First-principles data

Experimentally, Ca3P2O8 (R-3m) has a volume of 11.42 Å³/atom (diffraction). When Ca3P2O8 [Cmce] is calculated with DFT-PBEsol, the mean atomic volume is 12.6 A^3/atom. We ran DFT-r2SCAN on Pb4SbAsBr2 [I-4m2, No. 119] (biaxial ε∥ = +4.5%, (001) plane) and found that its strain along the (001) plane normal is -1.794 %. We ran PET-OMat-S (machine-learned potential) on InRu2Ti2 [P4/mbm, No. 127] and found that its mean atomic volume is 16.6 A^3/atom. We ran DFT-PBEsol on TbOF [Cmme, No. 67] (constrained to the ErOF lattice) and found that its magnetic moment per atom is 0.00 μB/atom. We ran DFT-PBEsol on SrY2F8 [P4/mmm] and found that its electron effective mass m* is 0.71 m_e. We ran DFT (LDA) on TlCuPtSc [F-43m, No. 216] and found that its electronic density of states near the Fermi level (within about 0.2 eV) is 0.503 states/eV per atom and its mean Fermi velocity ⟨vF⟩ is 5.738 10⁵ m/s. When Cs2RbLaF6 [Fm-3m] is calculated with BLYP, the mean atomic volume is 25.5 A^3/atom. We ran rSCAN on BaFeGeO6 [P312] (on the lattice of BaRuGeO6) and found that its electronic density of states near the Fermi level (within about 0.2 eV) is 0.700 states/eV per atom, its spin polarisation near the Fermi level is 83.49 % and its largest on-site spin moment is 2.513 μ_B. We ran revTPSS on wurtzite-stannite SnHgAg2Se4 (+1% strain applied along the [010] axis) and found that its theoretical band-gap energy is 0.00 eV. When Ti2ZrHfO8 [Cm, No. 8] is calculated with DFT-PBEsol, the mean atomic volume is 12.7 A^3/atom. When Li5Pt [C2/m, No. 12] is calculated with SevenNet-0 (machine-learned potential), the lowest zone-center optical phonon frequency (negative if imaginary) is 106.1 cm-1. We ran GAM on Co6Cu2FeNi [Amm2] (remark: doubtful: it includes the strain energy of another functional's geometry) and found that its formation energy per atom is 0.08 eV/atom. When unstrained Ir (Fm-3m) is measured, the volume is 14.15 Å³/atom (diffraction). We ran MS2 on face-centered cubic iridium (biaxial ε∥ = +3%, (110) plane) and found that its mean atomic volume is 14.6 A^3/atom. We ran DFT-r2SCAN on Pd6Se [R-3m, No. 166] and found that its cell parameter a is 4.433 angstrom, its lattice parameter c is 18.98 angstrom, its D_calc is 11.06 g/cc and its mean nearest-neighbour distance is 2.631 angstrom. We ran PET-OMat-S (machine-learned potential) on Au2Lu [P6/mmm, No. 191] (+1.2% strain applied along the [0001] axis) and found that its mean atomic volume is 21.2 A^3/atom. When GaNaTe2 [Cccm, No. 66] is calculated with HSEsol, the theoretical band-gap energy is 1.05 eV.